formula, symmetry, case, measured, theory, remark, result
2H-TaS2, -, -, "highest zone-centre phonon = 404 cm⁻¹ (2H, single crystal, 300 K, Raman spectroscopy)", PBE+D3(BJ), without LO-TO splitting, highest phonon wavenumber at q = 0 (without LO–TO splitting) 400 cm⁻¹
TiPtS4, P2/m, -, -, MACE-MPA-0 (machine-learned potential), doubtful: it includes the strain energy of another functional's geometry, formation energy -0.70 eV per atom
Ag2InGaS4, I-4, P = 2 GPa, -, PBE, -, ΔV/V -3.233 %
cubic BaCl2, Fm-3m, -, volume = 32.95 Å³/atom (diffraction), PET-OMAD-S+D3(BJ) (machine-learned potential), -, V/N 30.7 Å³/atom
Sr2HfZrO6, P4/m, -, -, PBEsol, -, calculated Eg^dir 3.565 eV
Mo3Sb2, R-3m, P = 6 GPa, -, r2SCAN, -, calculated band gap 0.00 eV
zinc-blende GaAs, F-43m, -, "hole mass = 0.47 m_e (zincblende, 300 K)", PBEsol+D3(BJ), -, directionally averaged hole effective mass (harmonic mean) 0.054 m_e
PbCaFeBiO6, F-43m, -, -, PBEsol, -, V/N 13.2 Å³/atom